Al4PAsSb2 [Cm], +3% uniaxial strain along [001] / HSE06 / lattice parameter along the a axis: 13.64 angstrom / b: 4.110 angstrom / cell parameter along the c axis: 7.412 angstrom / density: 3.711 g/cc / average nearest-neighbor distance ⟨d_NN⟩: 2.486 angstrom / d_min(As–first shell): 2.478 angstrom
Pb2Cd2SSe3 [P3m1, No. 156] / HSE06 / lattice parameter along the a axis: 4.298 angstrom / cell parameter along the c axis: 16.40 angstrom / density: 5.747 g/cc / average nearest-neighbor distance ⟨d_NN⟩: 2.707 angstrom
LaBiIn2O6 [Pmn21] / r2SCAN / lattice parameter along the a axis: 8.206 angstrom / b: 6.012 angstrom / cell parameter along the c axis: 5.654 angstrom / density: 8.019 g/cc / average nearest-neighbor distance ⟨d_NN⟩: 2.190 angstrom
Li6UO6 [R-3m, No. 166] / r2SCAN / lattice parameter along the a axis: 8.368 angstrom / cell parameter along the c axis: 7.353 angstrom / density: 4.197 g/cc / average nearest-neighbor distance ⟨d_NN⟩: 1.950 angstrom / d_min(U–first shell): 2.093 angstrom / longest U bond length in the first coordination shell: 2.093 angstrom [expt.: a = 8.338, c = 7.352 Å (diffraction)]
In2SSe2 [P-3m1, No. 164] / r2SCAN+D3(BJ) / lattice parameter along the a axis: 3.905 angstrom / cell parameter along the c axis: 9.404 angstrom / density: 5.612 g/cc / average nearest-neighbor distance ⟨d_NN⟩: 2.672 angstrom
Sc2In3AlN6 [P3m1, No. 156], (0001)-plane biaxial strain: +2.4% / HSE06 / lattice parameter along the a axis: 3.262 angstrom / cell parameter along the c axis: 15.42 angstrom / density: 6.372 g/cc / average nearest-neighbor distance ⟨d_NN⟩: 2.259 angstrom / d_min(Al–first shell): 2.177 angstrom / longest Al bond length in the first coordination shell: 2.178 angstrom
PtPd3Ge4 [Pm, No. 6] / r2SCAN / lattice parameter along the a axis: 5.755 angstrom / b: 3.623 angstrom / cell parameter along the c axis: 6.227 angstrom / density: 10.29 g/cc / average nearest-neighbor distance ⟨d_NN⟩: 2.489 angstrom / interaxial angle β in the conventional cell: 90.05 °
Ti2SnSe6 [P-31m] / r2SCAN+D3(BJ) / lattice parameter along the a axis: 6.356 angstrom / cell parameter along the c axis: 6.042 angstrom / density: 5.408 g/cc / average nearest-neighbor distance ⟨d_NN⟩: 2.586 angstrom / d_min(Se–first shell): 2.572 angstrom / longest Se bond length in the first coordination shell: 2.693 angstrom
TaAg8 [I4/mmm, No. 139], pressurized to 8 GPa / r2SCAN / lattice parameter along the a axis: 10.19 angstrom / cell parameter along the c axis: 2.861 angstrom / density: 11.68 g/cc / average nearest-neighbor distance ⟨d_NN⟩: 2.782 angstrom / d_min(Ag–first shell): 2.763 angstrom / longest Ag bond length in the first coordination shell: 2.861 angstrom
PdNi2Al [P4/mmm, No. 123] / PBEsol / lattice parameter along the a axis: 3.614 angstrom / cell parameter along the c axis: 3.697 angstrom / density: 8.622 g/cc / average nearest-neighbor distance ⟨d_NN⟩: 2.556 angstrom
Sr2MnWO6 [P2_1/c, No. 14], (100)-plane biaxial strain: +1.6% / HSE06 (remark: not the ground state) / lattice parameter along the a axis: 5.646 angstrom / b: 5.783 angstrom / cell parameter along the c axis: 9.959 angstrom / density: 6.431 g/cc / average nearest-neighbor distance ⟨d_NN⟩: 2.066 angstrom / d_min(W–first shell): 1.918 angstrom [expt.: Sr2MnWO6 (P21/c): a = 5.68, b = 5.672 Å (295 K, neutron powder diffraction, on the paper's own axes); unstrained Sr2MnWO6 (cubic, (NH4)3FeF6 type, Fm-3m): density = 6.59 g/cm³ (calculated from lattice constant)]
CuIn2Bi [R3m, No. 160], pressurized to 1.5 GPa / r2SCAN / lattice parameter along the a axis: 4.349 angstrom / cell parameter along the c axis: 17.65 angstrom / density: 8.653 g/cc / average nearest-neighbor distance ⟨d_NN⟩: 2.725 angstrom / d_min(Bi–first shell): 2.792 angstrom / longest Bi bond length in the first coordination shell: 3.188 angstrom